First-principles data

* InGa3N2As2 in Pm, no. 6: DFT-PBEsol density 5.987 g/cm³, mean distance to the nearest neighbour 2.128 Å, lattice constant a 6.069 Å, lattice constant b 3.581 Å, lattice constant c 6.405 Å, β of the conventional cell 91.45 °
* beta-Si3N4 in P63/m, (0001) surface, 7.3 Å film: PBE0@PBE calculated smallest direct gap 4.015 eV [measured: bulk Si3N4 (Fd-3m): band gap = 5.05 eV]
* AlGa2As2Sb in P1: AM05 energy of formation -0.27 eV per atom
* AgAl(001) in I4_1/amd, no. 141, film thickness 6.3 Å: DFT-PBE calculated band gap 0.00 eV
* Ti3CN2 in P-3m1, no. 164, neutral C on the N site (CN), supercell of 24 atoms: DFT-PBE mean outward shift of the defect site's first shell of neighbours -0.010 Å, largest shift of a host atom 0.017 Å
* tr6-calcium disilicide: DFT (LDA) density of states within about 0.4 eV of the Fermi level 0.199 states/eV per atom
* MnCoB2 in Pmn2_1, no. 31: DFT-PBE lattice constant a 3.022 Å, lattice constant b 5.311 Å, lattice constant c 4.011 Å, density 6.992 g/cm³, mean distance to the nearest neighbour 1.967 Å, shortest distance between two atoms 1.819 Å
* alpha-TiO in C2/m, (100) surface, 7.9 Å film: DFT (r2SCAN) density of states within about 0.2 eV of the Fermi level 0.647 states/eV per atom
* SnGe in I-4m2, As substituting for Ge, under +1.5% of biaxial strain in the (001) plane, 6.25% As: DFT-PBEsol density of states within about 0.4 eV of the Fermi level 0.136 states/eV per atom
* wurtzite BP in P63mc, (10-10) surface, 8.3 Å film: DFT-PBE calculated smallest direct gap 1.770 eV [measured: BP (F-43m): smallest direct gap = 4.25 eV (film, photo- and electroreflectance)]
* Ni (nickel), (001) surface plane, film thickness 3.5 Å: EAM (force field) surface energy 1.58 J/m² [measured: Ni (Fm-3m): mean surface energy = 1.73 J/m²]
* VPtS4 in P-3m1, Sb substituting for Pt, 1 in 4: r²SCAN+rVV10 lattice constant a 3.463 Å, lattice constant c 10.78 Å, mean distance from the doped site to its 6 nearest neighbours 2.498 Å, change in volume per atom 1.077 %
* Sn3N4 in P31c: BLYP calculated gap between filled and empty levels 0.163 eV
* Ti2PdZn in P4mm, no. 99: DFT-PBE energy of formation -0.42 eV per atom
* PbSi4Ge5 in Cm, neutral Pb-on-Si antisite (site 4 of 4), 30-atom cell, from the pure elements: LAK (remark: doubtful: it includes the strain energy of another functional's geometry) defect formation energy 1.16 eV
* L12 TiPd3: DFT-PBE (remark: doubtful) density of states within about 0.2 eV of the Fermi level 0.330 states/eV per atom